Simulation summary

r2SCAN gives Zr3Ru2CuSn3 (P-62m) an E_f of -0.5 eV per atom.
r2SCAN predicts that Na2MgCl4 (Pbam) has an E_f of -2.1 eV per atom.
r2SCAN predicts that KTaO3 (Pm-3m) has an E_f of -2.9 eV per atom. Experimentally, KTaO3 (Pm-3m) has a formation enthalpy of -1408 kJ/mol (perovskite, powder, calorimetry).
r2SCAN gives Ni5Al4As (P4/mmm) an E_f of -0.5 eV per atom.